Simulation summary

We ran PBEsol+D3(BJ) on CH3Cl (space group Cmc2_1, no. 36) and found that its atomic volume is 10.3 Å3/atom. When La2AuAg3 (space group Pmm2, no. 25) is calculated with r²SCAN, the atomic volume is 24.7 Å3/atom. When Ti4WV3C4 (space group R3m, no. 160) is calculated with PET-OMAD-S (machine-learned potential), the atomic volume is 11.9 Å3/atom. We ran PET-MAD-S 1.6 (machine-learned potential) on PNO (space group I212121) (-1% biaxial strain in the (010) plane) and found that its atomic volume is 12.2 Å3/atom. Experimentally, unstrained Cu2O (Pn-3m) has a volume of 12.96 Å³/atom (diffraction). We ran SCAN+rVV10 on cuprite Cu2O (+3% biaxial strain in the (111) plane) and found that its atomic volume is 12.7 Å3/atom. When Sc2NiZn (space group Cmmm) is calculated with HSE, the atomic volume is 17.3 Å3/atom. When ordered Cd0.5Zn0.5Se0.5Te0.5 (space group R3m, no. 160) is calculated with vdW-DF-C09, the atomic volume is 29.0 Å3/atom. As measured, unstrained Al2O3 (R-3c) has a volume of 8.50 Å³/atom (diffraction). We ran r²SCAN on Al2O3 (space group R3m, no. 160) (-1.2% biaxial strain in the (10-10) plane) and found that its atomic volume is 8.9 Å3/atom. Experimentally, unstrained Ag3Sb (Pmmn) has a volume of 19.03 Å³/atom (diffraction). We ran PET-OMat-S (machine-learned potential) on Ag3Sb (space group Pmmn, no. 59) (+2.25% biaxial strain in the (010) plane) and found that its atomic volume is 20.2 Å3/atom. When ordered K0.25Na0.75CN (space group Pm, no. 6) is calculated with DFT-LDA, the atomic volume is 26.9 Å3/atom. In the lab, LaGe (Cmcm) shows a volume of 26.46 Å³/atom (diffraction). We ran PET-OMAD-S (machine-learned potential) on LaGe (space group Pnma, no. 62) and found that its atomic volume is 26.1 Å3/atom. We ran PBE0 on SrRuHgH6 (space group R3m, no. 160) and found that its atomic volume is 11.4 Å3/atom.